## pyrite-type Bi₂Pt, (0 0 1) slab, slab thickness = 13.4 Å
LDA results
theoretical band gap: 0.0 eV
experiment: bulk Bi2Pt (Pa-3): band gap 0 eV (a metal, no gap)

## brucite-type H₂FeO₂, atomically thin sheet, 1-layer-thick film
rev-vdW-DF2 results
remark: doubtful
theoretical band gap: 0.0 eV

## ZnTi4As4Se in I4/mmm, (001) surface, 10.1 Å film
rev-vdW-DF2 results
theoretical band gap: 0.0 eV

## hafnium zirconium oxide HfZrO₄ in Pc, No. 7
HSE03 results
theoretical band gap: 5.3 eV

## cobalt nickel arsenide CoNiAs₂ in Pnnm, No. 58, (0 0 1) slab, slab thickness = 5.4 Å
PBE results
theoretical band gap: 0.0 eV

## Pb₄Te₃Se in Pm3̄m, No. 221
HSE06 results
theoretical band gap: 0.7 eV

## γ-SnF₂, (1 0 1) slab, slab thickness = 8.6 Å
LDA results
theoretical band gap: 3.4 eV

## sodium lanthanum oxide NaLaO₂ in I4₁/amd, No. 141, (1 1 0) slab, slab thickness = 10.2 Å
LAK results
theoretical band gap: 2.2 eV

## Tl₃AsSe₃ in R3m, No. 160
GW (G0W0@PBE) results
theoretical band gap: 1.2 eV
experiment: band gap 1.3 eV

## CsCl-type AuLu, (1 1 0) slab, slab thickness = 7.4 Å
LDA (VWN) results
theoretical band gap: 0.0 eV
experiment: bulk AuLu (CsCl type, Pm-3m): band gap 0 eV (a metal, no gap)

## cubic Na₃PS₄, (0 0 1) slab, slab thickness = 17.3 Å
LDA results
theoretical band gap: 2.1 eV
experiment: bulk Na3PS4 (P-421c): band gap 4.05 eV (powder, UV-vis diffuse reflectance)

## SiO2 in P6222
HSE06 results
theoretical band gap: 7.4 eV
experiment: SiO2 (quartz, P3121): band gap 9.0 eV (approximate)

## NaSi₂N₃ in Cmc2₁, No. 36, (1 1 0) slab, slab thickness = 4.8 Å
LDA results
theoretical band gap: 2.8 eV

## sodium mercury oxide Na₂HgO₂ in I4/mmm, No. 139, (1 1 0) slab, slab thickness = 4.9 Å
HSE06@PBE results
theoretical band gap: 3.5 eV

## MgZnO2 in Cm
HSE06@PBE results
theoretical band gap: 3.7 eV
experiment: MgZnO2 (alloy, P63mc): band gap 4.5 eV (film)

## HgCd₂SeTe₂ in P3m1, No. 156
LDA results
theoretical band gap: 0.0 eV